formula & symmetry & theory & volume [Å³/atom] & lab value \\
\hline
Co(OH)₃ & R3c, #161 & r²SCAN+U+rVV10 & 6.4 & - \\
AlCrO3(AsO4) & P1 & r2SCAN meta-GGA & 12.1 & - \\
cesium cadmium bromide (Cs₂CdBr₄) & P2₁/m, #11 & DFT (PBE) & 45.4 & Cs2CdBr4 (Pnma): volume = 40.60 Å³/atom (diffraction) \\
potassium aluminum niobium oxide (K₃AlNb₂O₈) & P-3m1, #164 & r2SCAN meta-GGA & 15.0 & - \\
cesium platinum fluoride (CsPtF₄) & P4/mmm, #123 & r2SCAN meta-GGA & 18.7 & - \\
scandium zirconium nickel carbide (Sc₂Zr₂NiC₅) & Cm, #8 & r2SCAN meta-GGA & 12.2 & - \\
titanium oxide (Ti₂O) & P321, #150 & r2SCAN meta-GGA & 12.1 & - \\
barium manganese titanium oxide (Ba₂MnTiO₆) & Fm-3m, #225 & r2SCAN meta-GGA & 12.3 & - \\
barium tin sulfide (BaSnS₂) & R-3m, #166 & r²SCAN+rVV10 & 28.6 & BaSnS2 (P21/c): volume = 28.57 Å³/atom (diffraction) \\
cerium rhenium boride (CeRe₂B₆) & Immm, #71 & r2SCAN meta-GGA & 10.2 & - \\
BaSi₂O₄S & F-43m, #216 & HSE06 hybrid DFT & 13.4 & - \\
Ba₃VO₃(BO₃) & P2₁, #4 & r2SCAN meta-GGA & 16.3 & - \\
In2SnTe2 & R-3m & r²SCAN+rVV10 & 31.0 & - \\
Mn₂Al intermetallic & I4/mmm, #139 & r2SCAN meta-GGA & 13.5 & - \\
cesium vanadium oxide (Cs₂V₂O₅) & C2/m, #12 & r2SCAN meta-GGA & 17.4 & - \\
calcium neptunium boride (CaNp₂B₆) & Cmmm, #65 & r2SCAN meta-GGA & 11.9 & - \\